Computed values

| crystal | space group | system | method | remark | result | measured |
|---|---|---|---|---|---|---|
| monoclinic La3Ag4Sn2Ge2 | C2/m, no. 12 | (110) face, thickness t = 6.5 Å | r2SCAN | - | work function 3.28 eV | - |
| BaCaZn | - | (110) film, about 11 Å thick | r2SCAN | - | density of states within about 0.2 eV of the Fermi level 0.952 states/eV per atom | - |
| orthorhombic CoGe | Pnma, no. 62 | (001) face, thickness t = 9.1 Å | PBEsol | - | work function 4.58 eV | - |
| rhombohedral Te2Se | R3m, no. 160 | nanosheet, 1L | HSEsol | - | theoretical band gap 1.11 eV | - |
| trigonal Sc3PdCu8 | P3m1, no. 156 | neutral Pd_Cu (site 3 of 4), 36-atom supercell, referenced to the pure elements | HSE06 | doubtful: it includes the strain energy of another functional's geometry | formation energy -1.00 eV | - |
| orthorhombic Ti2RuCoSi2 | Pmn21, no. 31 | (100) face, thickness t = 7.6 Å | r2SCAN+rVV10 | - | density of states within about 0.2 eV of the Fermi level 0.765 states/eV per atom | - |
| trigonal In2CuAu3Sn3 | P3m1, no. 156 | - | r2SCAN+SOC | - | density of states within about 0.2 eV of the Fermi level 0.318 states/eV per atom | - |
| Ta5W4Zn | P4/mmm | (101) surface, 9.5 Å film | HSE06 | doubtful: it includes the strain energy of another functional's geometry | surface energy 3.44 J/m² | - |
| cubic ScHfZn2 | Fm-3m, no. 225 | (110) face, thickness t = 9.3 Å | HISS | doubtful: it includes the strain energy of another functional's geometry | surface energy 1.71 J/m² | - |
| hexagonal V4GaC3 | P63/mmc, no. 194 | S_C (site 1 of 2), with 16.7% sulfur | v2-sregTM | - | density of states within about 0.4 eV of the Fermi level 0.579 states/eV per atom | - |
| tetragonal In4Sc2Ag5Pd | I4mm, no. 107 | - | OFR2 | - | density of states within about 0.4 eV of the Fermi level 0.341 states/eV per atom | - |
| Ta4AlGe | I422 | (100) surface, 12.5 Å film | HSE06 | - | work function 3.72 eV | - |
| Ti2Ru3Al | P4/mmm | (110) surface, 8.6 Å film | LDA | - | density of states within about 0.2 eV of the Fermi level 0.726 states/eV per atom | - |
| Cd7Se6Te | I-4m2 | P substituting for Se (site 2 of 3), 1 in 12 | HSE06 | - | theoretical widest gap near the Fermi level 1.205 eV; theoretical gap between filled and empty levels 0.000 eV | - |
| monoclinic Hf3Co4Ge4 | C2/m, no. 12 | Ti_Hf (6-fold site), substituted fraction x = 1/9 | PET-OMat-S (machine-learned potential) | - | substitution energy 0.44 eV | - |
| CaThBr6 | Pmma | - | r2SCAN+D3(BJ) | doubtful: a label or description may not fit the structure that was computed | mean spacing of the layers 12.24 Å | - |
| orthorhombic Mg5In | Amm2, no. 38 | - | HSE06 | - | theoretical band gap 0.00 eV | - |
| Au3Sn4 | C2/m | (100) surface, 7.5 Å film | WC | - | work function 4.24 eV | - |
| tetragonal CsKPdH4 | I-4m2, no. 119 | (100) face, thickness t = 9.1 Å | PBEsol | - | theoretical band gap 2.61 eV | - |
| orthorhombic Hf2Pd2Au | Cmcm, no. 63 | - | PBEsol | - | volume 17.5 Å³ per atom | - |
| cubic ordered Mg2Si0.75Ge0.25 | Pm-3m, no. 221 | - | PBEsol | - | volume 21.2 Å³ per atom | - |
| orthorhombic Rb2PdN2O4Cl2 | Cmce, no. 64 | - | HSE06 | - | volume 21.6 Å³ per atom | volume = 20.71 Å³/atom (diffraction) |
| tetragonal Zr4N5 | I4/m, no. 87 | - | PBEsol | - | density of states within about 0.2 eV of the Fermi level 0.187 states/eV per atom; shear modulus (Hill average) 134.8 GPa; Young's modulus (Hill average) 335.2 GPa; elastic constant C11 389.1 GPa; elastic constant C12 75.91 GPa; elastic constant C13 148.8 GPa | - |
| Pb2Sn4S3Se3 | P2/m | (110) surface, 3.6 Å film | PET-OMat-S (machine-learned potential) | - | surface energy 0.34 J/m² | - |